First-principles data

Q: What does r2SCAN+rVV10 give for rhombohedral MgSc2O in No. 166?
A: The modulus of rigidity (G) is 42 GPa and the Young's modulus E is 108 GPa.

Task: estimate the r2SCAN result for monoclinic ThSiO4 (thorium silicate) in No. 14.
Answer: modulus of rigidity (G) 72 GPa and Young's modulus E 187 GPa

Q: What does r2SCAN+rVV10 give for tetragonal LaBa4O5 in No. 79?
A: The modulus of rigidity (G) is 40 GPa and the Young's modulus E is 103 GPa.

Q: What does r2SCAN+U give for Mn2Ge3O8 in P4332?
A: The modulus of rigidity (G) is 49 GPa and the Young's modulus E is 132 GPa.

Q: What does r2SCAN+rVV10 give for tetragonal AlNd5Te4 in No. 87?
A: The modulus of rigidity (G) is 33 GPa and the Young's modulus E is 83 GPa.

Task: estimate the r2SCAN result for monoclinic ZnNiLa2 in No. 11.
Answer: modulus of rigidity (G) 11 GPa and Young's modulus E 29 GPa

Q: What does r2SCAN give for monoclinic AlNbO4 (aluminum niobate) in No. 13?
A: The modulus of rigidity (G) is 95 GPa and the Young's modulus E is 248 GPa.

Task: estimate the r2SCAN+rVV10 result for arsenopyrite-type RuSbS.
Answer: modulus of rigidity (G) 99 GPa and Young's modulus E 243 GPa

Task: estimate the r2SCAN+rVV10 result for tetragonal ordered BeTe0.5Se0.5 in No. 115.
Answer: modulus of rigidity (G) 49 GPa and Young's modulus E 119 GPa

Q: What does r2SCAN+rVV10 give for Ca2AsI in R-3m?
A: The modulus of rigidity (G) is 23 GPa and the Young's modulus E is 57 GPa.

Task: estimate the r2SCAN result for orthorhombic Sc2SrTe4 in No. 62.
Answer: modulus of rigidity (G) 25 GPa and Young's modulus E 64 GPa

Q: What does r2SCAN give for Cr4SiS8 in F-43m?
A: The modulus of rigidity (G) is 38 GPa and the Young's modulus E is 96 GPa.

Q: What does PBEsol give for cubic In5ZnS8 in No. 216?
A: The modulus of rigidity (G) is 18 GPa and the Young's modulus E is 49 GPa.

Q: What does r2SCAN+U give for monoclinic Mn2LiP3O10 in No. 11?
A: The modulus of rigidity (G) is 46 GPa and the Young's modulus E is 121 GPa.

Q: What does r2SCAN+rVV10 give for monoclinic Sn4KTe5 in No. 12?
A: The modulus of rigidity (G) is 16 GPa and the Young's modulus E is 42 GPa.

Q: What does r2SCAN+rVV10 give for triclinic Al2Ge4O11 in No. 2?
A: The modulus of rigidity (G) is 102 GPa and the Young's modulus E is 259 GPa.

Q: What does r2SCAN give for tetragonal Al3CuAs2Se2 in No. 115?
A: The modulus of rigidity (G) is 37 GPa and the Young's modulus E is 95 GPa.

Q: What does r2SCAN give for orthorhombic Zn2PbSiN4 in No. 31?
A: The modulus of rigidity (G) is 84 GPa and the Young's modulus E is 214 GPa.

Task: estimate the r2SCAN result for AlNb2C MAX phase.
Answer: modulus of rigidity (G) 120 GPa and Young's modulus E 296 GPa
Measurements on it find a shear modulus of 117 GPa and a Young's modulus of 286 GPa (polycrystal, ultrasonic speeds of sound).

Q: What does r2SCAN give for tetragonal ScCuBa2O4 in No. 123?
A: The modulus of rigidity (G) is 39 GPa and the Young's modulus E is 103 GPa.

Task: estimate the r2SCAN+rVV10 result for tetragonal ordered Mg0.75Hg0.25Te in No. 121.
Answer: modulus of rigidity (G) 13 GPa and Young's modulus E 35 GPa

Q: What does r2SCAN give for hexagonal Ga2CaP2 in No. 194?
A: The modulus of rigidity (G) is 54 GPa and the Young's modulus E is 129 GPa.

Q: What does r2SCAN give for trigonal Mg2SrO3 in No. 164?
A: The modulus of rigidity (G) is 79.9 GPa and the Young's modulus E is 199 GPa.

Task: estimate the r2SCAN result for orthorhombic PtTmGe2 in No. 71.
Answer: modulus of rigidity (G) 53 GPa and Young's modulus E 140 GPa